Simulation summary

α-KHF2 in I4/mcm was studied in revPBE+D3, where its volume equals 14.3 Å³/atom. As measured, it has a volume of 13.68 Å³/atom (diffraction).